1. scandium iridium aluminum boride (Sc2Ir5AlB2) [P4/mbm]: r2SCAN computed VBM–CBM gap 0.00 eV
2. magnesium titanium hydride (MgTiH4) [P4/mmm]: HSE06 computed VBM–CBM gap 0.19 eV
3. rock-salt tin arsenide: r2SCAN computed VBM–CBM gap 0.00 eV
4. ferroelectric LiTaO3 [R3c]: HSE06 computed VBM–CBM gap 5.42 eV [experiment: band gap 4.8 eV (powder, UV-vis diffuse reflectance)]